Calculated properties

[r2SCAN with spin–orbit coupling] MgZn2-type ScFe2: magnetic anisotropy constant K = 0.29 MJ/m³, MAE = 0.040 meV per magnetic atom, anisotropy field = 0.81 T, magnetic hardness parameter = 0.67, upper limit of the energy product = 165 kJ/m³, spin magnetisation = 0.91 T; vs measured: net moment = 0.773 μB/atom (at 4 K, from magnetisation isotherms, on a powder)
[r2SCAN with spin–orbit coupling] tetragonal MnRuSn4 (space group I4/mcm, No. 140): magnetic anisotropy constant K = -1.27 MJ/m³, MAE = -0.99 meV per magnetic atom